Simulation summary

Q: What does HSE06@PBE give for TaNbS5 (#25)?
A: The computed energy gap is 1.88 eV.

Q: What does SevenNet-0 (machine-learned potential) give for ordered SbP0.5As1.5Ga (#160)?
A: The minimum optical phonon frequency ω_min at the Γ point (imaginary modes negative) is -25.61 cm⁻¹.

Q: What does PBE give for Y3Sc4N7 (Cm)?
A: The mean atomic volume is 12.9 Å^3/atom.

Task: estimate the GW (G0W0@PBE) result for bismuth oxyselenide (#139).
Answer: computed energy gap 1.11 eV

Task: estimate the PBE result for BiMn2ScO6 (#146) (-1.6% biaxial strain parallel to (0001)).
Answer: a-axis lattice constant 5.309 Å, lattice constant c 14.45 Å, mass density 6.493 g/cm³, mean NN distance 2.031 Å, shortest Bi–neighbor distance in the first coordination shell 2.352 Å and distance from bismuth to the furthest atom in its first coordination sphere 2.419 Å

Task: estimate the PBEsol result for Y3AlO6 (#8) (biaxially strained by +2.4% in the (001) plane, cell otherwise fixed).
Answer: mean NN distance 2.031 Å, shortest Y–neighbor distance in the first coordination shell 2.112 Å and distance from yttrium to the furthest atom in its first coordination sphere 2.785 Å

Q: What does PBE give for Ti2NbCo2Al3 (#25) (uniaxial strain ε = -3.6% along [100])?
A: The net magnetic moment μ is 0.11 μB per atom.

Task: estimate the r2SCAN result for ordered AlAs0.75P0.25 (#215).
Answer: formation energy -0.66 eV/atom

Task: estimate the PBE result for ordered Hf1.5Ti0.5N (#38) (uniaxial [001] strain of +2.4%, laterally clamped).
Answer: electronic density of states near the Fermi level (within about 0.2 eV) 0.446 states/eV per atom, strain energy Es 8.553 meV per atom and stress along the uniaxial loading direction (positive for tension) 7.398 GPa

Task: estimate the PBE+D3(BJ) result for bismuth monoselenide (#194).
Answer: electronic density of states near the Fermi level (within about 0.2 eV) 0.506 states/eV per atom, ⟨vF⟩ 7.962 10⁵ m/s and energy relative to the P-3m1 phase 157.5 meV per atom

Q: What does PBEsol give for ordered W0.75Mo0.25Se1.5Te0.5 (#6) (remark: doubtful: it includes the strain energy of another functional's geometry)?
A: The formation energy is -0.49 eV/atom.

Task: estimate the optB88-vdW+U result for MgMnC2O6 (#148).
Answer: largest atomic spin magnetic moment 4.634 μB

Task: estimate the PBEsol result for Mn5O8 (#12) (uniaxial [010] strain of -3.6%, laterally clamped).
Answer: largest atomic spin magnetic moment 3.817 μB
In the lab, unstrained Mn5O8 (C2/m) shows an ordered moment of 2.4 μB (for Mn, 9 K, neutron powder diffraction).

Q: What does PBE+U give for NiNbO3 (#1)?
A: The a-axis lattice constant is 5.212 Å, the b is 5.226 Å and the lattice constant c is 5.669 Å.

Q: What does PBEsol give for FeNiBi2 (#65) (uniaxial strain ε = +2.4% along [100])?
A: The distance from nickel to the furthest atom in its first coordination sphere is 2.786 Å and the average Poisson strain is -0.837 %.

Task: estimate the rev-vdW-DF2 result for ordered In0.8Al0.2Sb (#160).
Answer: mean atomic volume 35.3 Å^3/atom